Computed values

Task: estimate the DFT (PBE) result for tin carbide (R-3m).
Answer: DOS within ~0.2 eV of E_F 0.116 states/eV per atom

Q: What does PW91 give for Fe3Sn (Fm-3m)?
A: The DOS within ~0.2 eV of E_F is 0.893 states/eV per atom, the average Fermi velocity is 3.270 10⁵ m/s, the spin polarization near the Fermi level is -41.98 % and the highest spin moment of any atom is 2.571 μ_B.
Experimentally, Fe3Sn (P63/mmc) has an ordered moment of 2.2 μB (for Fe, saturation magnetisation).

Task: estimate the DFT (PBE) result for KCa4AsO3 (P-6m2).
Answer: orientationally averaged effective hole mass (harmonic average) 2.164 mₑ

Q: What does PBEsol+D3(BJ) give for MgCdHgSe3 (P3m1) (+1.6% equibiaxial strain in (11-20))?
A: The theoretical E_g^dir is 0.294 eV.

Task: estimate the DFT (PBE) result for tetragonal BTO (-0.75% equibiaxial strain in (001)) (remark: without LO-TO splitting).
Answer: highest optical phonon frequency at Γ 592 1/cm
In experiments on unstrained BaTiO3 (P4mm), the highest zone-centre phonon is 515 cm⁻¹ (single crystal, Raman).

Q: What does r2SCAN+D3(BJ)-ATM give for Ga2AlPAs2 (P3m1)?
A: The electron effective mass m* is 0.13 mₑ.

Q: What does PET-OMAD-S (machine-learned potential) give for Ta6CN2 (P312) (+2.4% uniaxial strain along [0001])?
A: The volume per atom is 13.4 Å^3/atom.

Task: estimate the DFT (PBE) result for Cs2ClBr (P4/mmm).
Answer: elastic stiffness c33 29.74 GPa, elastic stiffness c44 4.52 GPa, ν_VRH 0.280, longitudinal sound velocity v_l (polycrystalline) 2.380 km/s, polycrystalline shear wave velocity 1.315 km/s and Debye temperature from elastic constants 127.8 K

Task: estimate the DFT (PBEsol) result for tungsten(VI) oxide (P4/nmm) (at a pressure of 8 GPa).
Answer: volume per atom 13.3 Å^3/atom
When WO3 (P4/nmm) at ambient pressure is measured, the volume is 13.83 Å³/atom (diffraction).

Q: What does r2SCAN meta-GGA give for a 2D slab of cobalt(II) chloride (uniaxial strain ε_xx = +0.75%, x ∥ shortest lattice vector)?
A: The electron affinity χ is 5.41 eV.

Q: What does MACE-MPA-0 (machine-learned potential) give for willemite-II silicon nitride (I-43d)?
A: The G_VRH is 152.8 GPa, the E_VRH is 383.0 GPa and the E − E(P63/m) is 118.9 meV atom⁻¹.
In experiments on Si3N4 (phase not stated), the shear modulus is 119 GPa and the Young's modulus is 320 GPa (ceramic, >99% pure).

Task: estimate the r2SCAN meta-GGA result for TlScS2 (P63/mmc).
Answer: theoretical E_g^dir 1.882 eV

Task: estimate the DFT-LDA result for WMoSe4 (P-6m2) (+4.5% biaxial strain in the (0001) plane).
Answer: theoretical E_g^dir 0.950 eV
When unstrained WMoSe4 (alloy, P63/mmc) is measured, the smallest direct gap is 1.56 eV (optical absorption at room temperature).

Q: What does DFT-LDA give for CuCo2GaO4 (C2/m) (+0.8% equibiaxial strain in (100))?
A: The a-axis lattice constant is 11.66 Å, the cell parameter along the b axis is 2.795 Å, the cell parameter along the c axis is 4.859 Å, the theoretical density is 6.666 g/cc, the average nearest-neighbor distance ⟨d_NN⟩ is 1.886 Å and the minimum first-shell coordination distance d_min of Co is 1.861 Å.

Q: What does HSE06@PBE give for zinc-blende ZnS (F-43m)?
A: The theoretical E_g^dir is 3.401 eV.
Experiment gives ZnS (F-43m) a band gap of 3.6 eV (β, 0 K).

Q: What does rigid-ion Morse (force field) give for SrCaO2 (R-3m) (-1.2% strain applied along the [0001] axis)?
A: The E_strain is 0.711 meV atom⁻¹ and the uniaxial stress (+ tensile, − compressive) is -1.195 GPa.

Task: estimate the DFT-LDA result for AsGaSc2N4 (Pm).
Answer: formation energy -1.11 eV atom⁻¹

Q: What does DFT (PBEsol) give for Y2In3N5 (R-3m)?
A: The formation energy is -0.68 eV atom⁻¹.

Task: estimate the r2SCAN meta-GGA result for Ga4N2PAs (I-42m).
Answer: volume per atom 16.0 Å^3/atom

Q: What does r2SCAN meta-GGA give for HgIn2Te4 (Aem2)?
A: The volume per atom is 36.3 Å^3/atom.
Experimentally, HgIn2Te4 (I-4) has a volume of 33.81 Å³/atom (diffraction).

Task: estimate the DFT (PBEsol) result for AgCuPdSn (F-43m).
Answer: formation energy -0.16 eV atom⁻¹

Q: What does DFT (PBE) give for indium nitride (F-43m)?
A: The compression modulus is 121 GPa.
When InN (wurtzite, P63mc) is measured, the bulk modulus is 140 GPa (X-ray).

Task: estimate the PW91 result for Nb3Mo3CuAl (Pmm2).
Answer: theoretical band-gap energy 0.00 eV

Q: What does DFT-LDA give for TaWSe2Te2 (P-6m2) (at 2 GPa)?
A: The DOS within ~0.2 eV of E_F is 0.511 states/eV per atom.

Q: What does PBEsol+D3(BJ) give for Cd10SSe8Te (Cm)?
A: The theoretical E_g^dir is 0.328 eV.

Q: What does HSE06@PBE give for Ba3SrTa2O9 (P-3m1) (biaxially strained by -4.5% in the (0001) plane, cell otherwise fixed)?
A: The theoretical band-gap energy is 5.10 eV.

Task: estimate the WC result for LiVF3 (R-3) (-1.5% equibiaxial strain in (0001)).
Answer: magnetic moment 0.00 μB/atom

Q: What does DFT (PBE) give for Na2Pb2Cl3I3 (P-4m2) (at a pressure of 1 GPa)?
A: The theoretical E_g^dir is 2.131 eV.

Q: What does DFT (PBEsol) give for C14 Be2V?
A: The formation energy is -0.21 eV atom⁻¹.

Q: What does DFT (PBE) give for InAuCu (Imma)?
A: The formation energy is -0.06 eV atom⁻¹.

Task: estimate the PW91 result for AuNiCu4Ga4 (P4mm) (remark: doubtful: the k-mesh, or the interpolation on it, may be too coarse).
Answer: DOS within ~0.2 eV of E_F 0.362 states/eV per atom

Task: estimate the PBE+D3(BJ) result for rock-salt sodium hydride (under uniaxial strain of +2.4% in the [001] direction, other dimensions fixed).
Answer: total (electronic + ionic) dielectric constant 9.3